PET-OMat-S (machine-learned potential) run on La4InTe2S in I4/mmm finished: mean atomic volume = 32.4 A^3/atom
SevenNet-l3i5 (machine-learned potential) run on alpha-PbO2-type tin(IV) oxide in Pbcn, No. 60 finished: mean atomic volume = 12.4 A^3/atom [experiment: SnO2 (P42/mnm): volume = 11.92 Å³/atom (diffraction)]
BEEF-vdW run on GaPtLaSi in Cmcm, No. 63 finished: mean atomic volume = 21.0 A^3/atom
r2SCAN run on IrRuNb2O8 in Imm2, No. 44 finished: mean atomic volume = 11.3 A^3/atom
r²SCAN+D3(BJ) run on Pt2TiS2Se4 in P-3m1, No. 164, -2% isotropic strain within the (0001) plane finished: mean atomic volume = 20.7 A^3/atom
HSE06 run on In5AgLa in P4/mmm, No. 123, -1.5% isotropic strain within the (001) plane finished: mean atomic volume = 25.6 A^3/atom
LDA run on Al3Co2Nb in P4/mmm, No. 123 finished: mean atomic volume = 12.6 A^3/atom
MACE-MPA-0 (machine-learned potential) run on TiW4Nb2Ta in R-3m, No. 166 finished: mean atomic volume = 16.9 A^3/atom
N12 run on MoTaV4Zr2Ge4 in I4mm, No. 107 finished: mean atomic volume = 15.4 A^3/atom
PET-OMat-S (machine-learned potential) run on NiPt2Co3Pd2 in I-4m2, No. 119 finished: mean atomic volume = 13.3 A^3/atom
rev-vdW-DF2 run on hexagonal Ge2Bi2Te5 in P-3m1 finished: mean atomic volume = 31.2 A^3/atom
SOGGA11 run on tantalum monoarsenide in Fm-3m, No. 225 finished: mean atomic volume = 18.7 A^3/atom
PET-MAD-S 1.6 (machine-learned potential) run on Os2PO5 in I41/amd, -3% uniaxial strain along [001] finished: mean atomic volume = 11.4 A^3/atom
rVV10 run on C6H8P2O4S in P21/m finished: mean atomic volume = 12.7 A^3/atom
HSEsol run on CuSrGe in P63/mmc, No. 194 finished: mean atomic volume = 23.0 A^3/atom
PBEsol run on In2Ga5 in R-3m finished: mean atomic volume = 20.7 A^3/atom
GFN1-xTB (tight binding) run on ordered Zr0.75Ti0.25Se2 in Cmmm, No. 65, +3% uniaxial deformation along [010] finished: mean atomic volume = 24.8 A^3/atom
PBEsol run on ZnCuP2O7 in C2/c, No. 15 finished: mean atomic volume = 10.9 A^3/atom
PBEsol run on Zn6Mo in Fm-3m, No. 225 finished: mean atomic volume = 15.6 A^3/atom
PBEsol run on Ba2Bi2O7 in C2/m, -1.2% biaxial strain in the (010) plane finished: mean atomic volume = 21.2 A^3/atom
r2SCAN run on GaAgMgBa in R3m, No. 160, external pressure of 3 GPa finished: mean atomic volume = 26.4 A^3/atom
GFN1-xTB (tight binding) run on Nb2Se3 in P21/m, No. 11, +2.4% isotropic strain within the (100) plane finished: mean atomic volume = 18.7 A^3/atom [experiment: unstrained Nb2Se3 (P21/m): volume = 20.02 Å³/atom (diffraction)]
HSE06 run on Pd18Ta2Cd3Li in I4mm, No. 107 finished: mean atomic volume = 15.6 A^3/atom
r2SCAN run on CeCo3B2 in P6/mmm, +3% biaxial strain in the (0001) plane finished: mean atomic volume = 11.1 A^3/atom [experiment: unstrained CeCo3B2 (P6/mmm): volume = 11.23 Å³/atom (diffraction)]